First-principles data

Compound	Symmetry	Method	Volume [Å³/atom]	lab value
PbAl2P2Te2S8	P1	r2SCAN+rVV10	28.0	-
Ta3Te2	I4/mmm	r2SCAN+rVV10	22.3	-
HgIn2Te2	P21/m	r2SCAN+rVV10	30.1	-
InTaO2F4	P21/c	hybrid DFT (HSE06)	15.0	-
Ba2Pt2Ag	Immm	DFT (r2SCAN)	26.3	-
TaV7O	I-4m2	DFT-PBEsol	12.7	-
Rb2Mo3O9(SeO3)	P31c	DFT (r2SCAN)	15.5	-
NbCuGa2	P4/mmm	DFT (r2SCAN)	14.7	-
BeHfN2	P3m1	DFT (r2SCAN)	10.4	-
neodymium oxyfluoride (NdOF)	F-43m	r2SCAN+rVV10	14.7	NdOF (R-3m): volume 14.74 Å³/atom (diffraction)
TlIn2I3	P-3m1	r2SCAN+rVV10	36.5	-
In3TaS2	R3m	r2SCAN+rVV10	22.2	-